Task: estimate the MACE-MPA-0 (machine-learned potential) result for SrTiO3 (space group P4mm).
Answer: volume per atom 12.3 Å^3/atom
In the lab, SrTiO3 (Pm-3m) shows a volume of 11.91 Å³/atom (diffraction).